DFT results

Crystal & Symmetry & Case & expt. & Theory & Result \\
\hline
C15 Zn₂Hf & Fd-3m, #227 & - & - & GGA-PBEsol & heat of formation -0.24 eV/atom \\
ordered Hf₀.₄Zr₀.₆N & R-3m, #166 & ε_biax = +3% in the (0001) plane & - & r²SCAN & calculated band gap 0.00 eV \\
As5SbSe4Te5 & Cm & - & - & MACE-MPA-0 (machine-learned potential) & lowest q = 0 optical phonon frequency ν_opt (minus sign if imaginary) -47.52 cm-1 \\
Nb₃As & Pm-3n, #223 & +1.12% shear deformation between [001] and [110] & - & GGA-PBEsol & E_strained − E_unstrained 0.586 meV atom⁻¹; shear component of the stress tensor 1.003 GPa \\
spinel Al₂CdS₄ & - & - & Al2CdS4 (I-4): volume 22.82 Å³/atom (diffraction) & GGA-PBE & average volume per atom 19.9 A^3/atom \\
Mo₂Hf₂C₃N & R3m, #160 & - & - & DFT-LDA & electronic DOS in a window of about ±0.2 eV centered on the Fermi energy 0.333 states/eV per atom \\
Al₂GaSr₂Ge & Pmm2, #25 & ε_biax = -0.75% in the (100) plane & - & GGA-PBEsol & electronic DOS in a window of about ±0.2 eV centered on the Fermi energy 0.361 states/eV per atom; E_strained − E_unstrained 1.108 meV atom⁻¹; mean in-plane normal stress in the tension-positive convention -0.801 GPa \\
Al₂Ga₄N₅P & P3m1, #156 & ε_biax = +2.4% in the (0001) plane & - & LAK & electronic DOS in a window of about ±0.4 eV centered on the Fermi energy 0.029 states/eV per atom \\